crystal & space group & system & theory & remark & average volume per atom [Å³ per atom] & experimental value \\
\hline
ordered Al₀.₂₅Ga₀.₇₅SnS & Pm, No. 6 & at a pressure of 3 GPa & r2SCAN+rVV10 & doubtful: the cells may differ in a second way, such as a distortion that only some of them made, so their differences needn't come from the stated change & 22.6 & - \\
AuLi₈ & I4/mmm, No. 139 & - & DFT (r2SCAN) & - & 17.6 & - \\
FeS & P-6m2 & - & DFT (r2SCAN) & not the ground state; doubtful & 15.2 & FeS (P-62c): volume = 15.10 Å³/atom (diffraction) \\
TiHf2VO8 & C222 & -2% biaxial strain in the (100) plane & DFT (PBEsol) & - & 12.2 & - \\
open-framework silicon (Si24) & - & uniaxially strained by +0.8% along [001] & GFN1-xTB (tight binding) & - & 23.8 & unstrained Si (Fd-3m): volume = 20.02 Å³/atom (diffraction) \\
Ba₂O₈P₂Sr & R3̄m, No. 166 & - & DFT (r2SCAN) & - & 14.2 & - \\
C₈H₉FN₂O₃ & P1̄, No. 2 & - & r2SCAN+D4 & - & 8.8 & - \\
BaNiO2 & Cmcm & - & DFT (r2SCAN) & - & 15.7 & volume = 15.58 Å³/atom (diffraction) \\
Ti4Ga3Al & Pmm2 & - & r2SCAN+SOC & - & 16.0 & - \\
T′-lanthanum cuprate & I4/mmm, No. 139 & (100) in-plane biaxial strain of +1.6% & DFT (r2SCAN) & - & 14.6 & unstrained La2CuO4 (Cmce): volume = 13.58 Å³/atom (diffraction) \\
BaCd₆Zn & P4/mmm, No. 123 & (110) in-plane biaxial strain of +1% & DFT-LDA & - & 23.8 & - \\
2H-germanium & - & (112̄0) in-plane biaxial strain of +3% & PET-OMAD-S (machine-learned potential) & - & 23.9 & unstrained Ge (Fd-3m): volume = 22.64 Å³/atom (298 K, diffraction) \\
Ta2MoCrN4 & P-6m2 & - & SevenNet-l3i5 (machine-learned potential) & - & 10.5 & - \\
Nb15Co & Cmmm & +0.8% uniaxial strain along [010] & DFT (r2SCAN) & - & 17.5 & - \\
AgAu₂Co₂Zn₂ & C2/m, No. 12 & - & PET-OMat-S (machine-learned potential) & - & 14.8 & - \\
CuNi₇PtRu₃ & Pmmm, No. 47 & - & PET-OMat-S (machine-learned potential) & - & 12.1 & - \\
AgAlMo₈Nb₄Ti₂ & C2/m, No. 12 & - & DFT (r2SCAN) & - & 16.2 & - \\
NbRu4Mo5 & P4/mmm & - & PET-OMat-S (machine-learned potential) & - & 15.4 & - \\
Ba₃FeMn₂O₉ & P3m1, No. 156 & (0001) in-plane biaxial strain of -1.5% & DFT (r2SCAN) & - & 11.9 & - \\
ordered SrRhGe₀.₅Si₀.₅ & P4mm, No. 99 & - & DFT-LDA & doubtful: it relaxed to a cell whose proportions differ from the given one's by over 8% & 22.6 & - \\
Nb2Se3 & P21/m & - & hybrid DFT (HSE06) & - & 20.1 & volume = 20.02 Å³/atom (diffraction) \\
AsISr₂ & R3̄m, No. 166 & - & PET-OMat-S (machine-learned potential) & - & 36.8 & - \\
CH₃Cl₃Sn & Pnma, No. 62 & - & r2SCAN+D3(BJ) & - & 19.5 & volume = 20.38 Å³/atom (293 K, diffraction) \\
AlGaPZr₆ & P6̄, No. 174 & - & hybrid DFT (HSE06) & - & 20.1 & - \\
MnCoPd2Ni2 & P2/m & - & DFT (PBEsol) & - & 12.3 & - \\
As₂BiSb₃Y₆ & C2/m, No. 12 & (001) in-plane biaxial strain of -1.5% & DFT (PBEsol) & - & 26.7 & - \\
C₃La₂W₂ & C2/m, No. 12 & - & DFT (r2SCAN) & - & 16.5 & - \\
GeSbSe & C2/m, No. 12 & - & DFT-LDA & - & 26.7 & - \\
LaCoGeN & P4/nmm & - & DFT (PBEsol) & - & 15.5 & - \\
Co4PdPt3 & Cm & - & DFT (PBEsol) & - & 12.9 & - \\
Ba₂HP & P4/nmm, No. 129 & - & PET-OMat-S (machine-learned potential) & - & 28.3 & - \\
AsCaMgPSr & Cmc2₁, No. 36 & (100) in-plane biaxial strain of +3.6% & mBEEF & - & 27.7 & - \\